r2SCAN+U predicts that F3 Mn1 [#15] has a volume per atom of 13 Å3/atom. In the lab, it shows a volume of 12.55 Å³/atom (diffraction).
r²SCAN gives Rb2NaAg2O4 [Cmcm] a volume per atom of 20 Å3/atom.
r²SCAN gives Ca5 Ir1 Zn4 [#2] a volume per atom of 25 Å3/atom.
GGA-PBE gives Fe4 S5 Sb3 [#1] a volume per atom of 16 Å3/atom.
r²SCAN gives Cl4 K1 Tl1 [#14] a volume per atom of 31 Å3/atom. In the lab, Cl4 K1 Tl1 (I41/a) shows a volume of 30.33 Å³/atom (diffraction).
HSE predicts that Cr1 F6 K2 Mg1 [#123] has a volume per atom of 14 Å3/atom.
r²SCAN predicts that Al4 Mn3 Si2 [#139] has a volume per atom of 13 Å3/atom.
r2SCAN+rVV10 gives In(OH)$_{3}$·H$_{2}$O [#7] a volume per atom of 8 Å3/atom.